perovskite NiKF3 (+1.5% biaxial strain in the (001) plane) was studied in r2SCAN (remark: not the ground state), where its largest spin moment on one atom equals 1.802 μB, its energy relative to the unstrained cell equals 2.742 meV/atom and its mean in-plane stress, positive in tension equals 2.633 GPa. In experiments on unstrained NiKF3 (perovskite, Pm-3m), the ordered moment is 1.9 μB (for Ni, neutron diffraction). Within AM05, tetragonal Zr2MgN3Cl (P4/mmm, #123) (remark: doubtful) is found to have a density of states within about 0.2 eV of the Fermi level of 0.140 states/eV per atom. Within LDA, a sheet of WS2 is found to have an ionization potential of 5.95 eV. orthorhombic ZnTa3 (Pmm2, #25) was studied in PBEsol, where its formation energy equals 0.19 eV per atom. orthorhombic ZrSiO4 (Cmmm, #65) (on the lattice of ZrTiO4) was studied in PBEsol, where its mean distance to the nearest neighbour equals 1.941 Å and its mean distance from the Si site to its 6 nearest neighbours equals 1.926 Å. orthorhombic NiPdPtRu3 (Pmm2, #25) (+1% biaxial strain in the (001) plane) was studied in PBE, where its longest distance from Pd to its first shell of neighbours equals 2.761 Å and its strain normal to the (001) plane equals -0.896 %. cubic OsCaBa2O6 (Fm-3m, #225) (+1% biaxial strain in the (111) plane, other dimensions held) was studied in PET-OMat-S (machine-learned potential) (remark: not the ground state), where its energy relative to the unstrained cell equals 2.250 meV/atom and its mean in-plane stress, positive in tension equals 2.341 GPa. cubic PbRbCl3 (at 2 GPa) was studied in GLLB-SC, where its hole mass (harmonic mean over directions) equals 0.188 m_e. Within PBE, orthorhombic S (Pmma, #51) is found to have a bulk modulus of 17 GPa. In the lab, S (amorphous, glassy) shows a bulk modulus of 7.9 GPa (273 K). Within PET-OMat-S (machine-learned potential), trigonal SnSi5C6 (P3m1, #156) is found to have a formation energy of 0.01 eV per atom. calcite-type NiCO3 (spins ferromagnetic) was studied in r2SCAN, where its largest spin moment on one atom equals 1.704 μB. Experimentally, NiCO3 (R-3c) has an ordered moment of 1.9 μB (for Ni, at 4.5 K, by neutron diffraction, on a powder). rhombohedral InSc3YN5 (R3m, #160) was studied in MACE-MPA-0+D3(BJ) (machine-learned potential) (remark: without LO-TO splitting), where its highest zone-center phonon frequency equals 605 cm⁻¹. tetragonal AuFeV2 (P4/mmm, #123) (at 4 GPa) was studied in PBEsol, where its change in volume equals -1.937 %. orthorhombic ordered Zr0.5Hf0.5Si (Pmmm, #47) (on the lattice of ZrTiSi2) was studied in r2SCAN, where its mean Fermi velocity equals 5.995 10⁵ m/s. tetragonal ordered AlP0.5As0.25Sb0.25 (P-42m, #111) (-1.2% uniaxial strain along [110]) was studied in MACE-MPA-0 (machine-learned potential), where its energy relative to the unstrained cell equals 1.088 meV/atom and its uniaxial stress, positive in tension equals -1.249 GPa. monoclinic Al2GaIn3Sb6 (Cm, #8) (+1.2% uniaxial strain along [100]) was studied in SevenNet-l3i5+D3(BJ) (machine-learned potential), where its energy relative to the unstrained cell equals 0.636 meV/atom and its uniaxial stress, positive in tension equals 0.536 GPa. A two-dimensional (2D) nanosheet of CuI (+3% uniaxial strain in its plane, at right angles to a shortest lattice vector) was studied in PBEsol+D3(BJ), where its electron affinity equals 2.58 eV. trigonal ordered Cd0.5Zn0.5S (P3m1, #156) (-3% biaxial strain in the (11-20) plane) was studied in GW (G₀W₀@LDA), where its calculated band gap equals 2.55 eV. Li2Mn3SeO8 (R-3m) was studied in r2SCAN, where its net magnetic moment equals 0.90 μB per atom. cubic Ta2Ti (Fd-3m, #227) (on the lattice of HfTa2) was studied in PBEsol (remark: doubtful), where its lowest optical phonon at the zone centre (negative if imaginary) equals 41.14 cm⁻¹. Within HSE06@PBE, tetragonal ordered KTa0.5Nb0.5O3 (P4/mmm, #123) (+2% biaxial strain in the (001) plane) is found to have a calculated smallest direct gap of 3.778 eV. Within PBEsol, tetragonal PtNiPdFe (P4/mmm, #123) (-2.4% biaxial strain in the (001) plane) is found to have a net magnetic moment of 1.12 μB per atom. Within PBE, fluorite TiO2 (at 6 GPa) is found to have a mean electronic relative permittivity of 9.884, a long-wavelength refractive index (mean over directions) of 3.144 and a birefringence (extraordinary less ordinary index) of 0.000. Experimentally, TiO2 (anatase, I41/amd) at ambient pressure has a refractive index of 2.52 (mean index). Experimentally, TiO2 (phase not stated) at ambient pressure has a size of the birefringence of 0.287 (single crystal). Experimentally, TiO2 (rutile, P42/mnm) at ambient pressure has an electronic permittivity of 7. Within PBEsol, monoclinic Pt3CoGe2Si2 (Pm, #6) is found to have a calculated band gap of 0.00 eV.